Computed values

With DFT-HSE06, we obtain for Rb3TlIn4Se4 (space group Cm) a volume of 33.6 Å³ per atom.

With optB86b-vdW, we obtain for Pb₂Sn₂S₃Te (space group Pmmm) a volume of 27.3 Å³ per atom.

Calculations on SnPb₆Si (space group P3m1) with DFT-r2SCAN yield a volume of 38.0 Å³ per atom.

Calculations on NaCaTeI (space group R3m) with DFT-r2SCAN yield a volume of 34.0 Å³ per atom.

Calculations on In₂ICl (space group C2/m) with MACE-MPA-0 (machine-learned potential) (remark: doubtful: it relaxed to a cell whose proportions differ from the given one's by over 8%) yield a volume of 43.6 Å³ per atom.

With r2SCAN0, we obtain for SrCaTi₂N₄ (space group P4mm) a volume of 13.8 Å³ per atom.

When unstrained AuCu (P4/mmm) is measured, the volume is 14.39 Å³/atom (diffraction). Calculations on L10 AuCu (ε_[001] = -2.4%, uniaxial) with optB88-vdW yield a volume of 15.1 Å³ per atom.

With DFT-PBEsol, we obtain for Li₂CdSiTe₄ (space group I4̄2m) a volume of 29.6 Å³ per atom.